PBEsol run on Zr4MoC5 (R-3m), +0.8% uniaxial strain along [0001] finished: volume = 12 A^3/atom
HSEsol run on GeSb2SeTe3 (R3m) finished: calculated minimum vertical band gap = 0.299 eV
PBE+D3(BJ) run on AlBiO3 (R-3), +2.4% biaxial strain in the (0001) plane (remark: doubtful) finished: lattice parameter c = 18.15 Å, density = 6.772 g/cm^3 [observed: unstrained AlBiO3 (perovskite, R3c): density 8.201 g/cm³ (from unit-cell volume)]
r2SCAN run on InAl2N3 (Cmc2_1), +1.5% uniaxial strain along [001] finished: volume = 12 A^3/atom
PET-OMat-S+D3(BJ) (machine-learned potential) run on HfGeO4 (hafnium germanate) (P-4m2), at 4 GPa finished: volume = 10 A^3/atom [observed: HfGeO4 (I41/a) at ambient pressure: volume 10.34 Å³/atom (diffraction)]
HSE06@PBE run on B3NP2 (P3m1), +0.75% uniaxial strain along [11-20] finished: calculated minimum vertical band gap = 1.357 eV
HSE06@PBE run on FeSi-type ruthenium monosilicide, +1.5% uniaxial strain along [111] (remark: doubtful: the step to a band edge, which was taken from another method's bands, may not hold here) finished: calculated band gap = 0.3 eV [observed: unstrained RuSi (P213): band gap 0.26 eV (electrical transport)]
HSE06@PBE run on K2TaNbO6 (P4mm), +2% biaxial strain in the (001) plane, other dimensions held finished: calculated minimum vertical band gap = 4.113 eV
revPBE run on PbCdS2 (R3m) (remark: doubtful: it includes the strain energy of another functional's geometry) finished: formation energy = -0.5 eV atom⁻¹
PBEsol run on Al2SiO5 (Pnnm), +4.5% uniaxial strain along [001] finished: strain-induced change in total energy = 17.14 meV per atom, uniaxial stress σ (positive in tension) = 11.32 GPa
PBE+D3(BJ) run on ordered Zr0.5Ti0.5S2 (P-3m1), +3% biaxial strain in the (0001) plane finished: a-axis length = 3.613 Å, lattice parameter c = 11.06 Å, density = 3.551 g/cm^3, mean distance to the closest neighbouring atom = 2.510 Å, distance from zirconium to the closest atom in its first coordination shell = 2.551 Å, longest Zr bond length in the first coordination shell = 2.551 Å
PBEsol run on Fe2Mo (P6_3/mmc) (remark: doubtful: the average over energy may be far from the value at the Fermi level itself, and can even change the other way) finished: near-EF spin polarization = 9.11 %
PET-OMat-S (machine-learned potential) run on ordered PdPtGe0.5Si1.5 (Pm) finished: formation energy = -0.6 eV atom⁻¹
LDA run on TaWTe4 (P-6m2), -3% biaxial strain in the (0001) plane finished: N(E) within ~0.2 eV of EF = 0.712 states/eV per atom, strain-induced change in total energy = 25.71 meV per atom, mean in-plane stress σ∥ (positive = tensile) = -5.402 GPa
HSE06 run on ordered MgS0.5Se0.5 (P-4m2), -1% biaxial strain in the (001) plane finished: calculated minimum vertical band gap = 3.834 eV
PET-OMat-S (machine-learned potential) run on AlScInN3 (C2/m), C2 order with 57% unlike pairs finished: G_Hill = 117.1 GPa, E_VRH = 293.6 GPa, maximum zone-centre vibrational frequency of the computational cell = 629.1 1/cm, energy relative to the Imm2 ordering = -14.09 meV per atom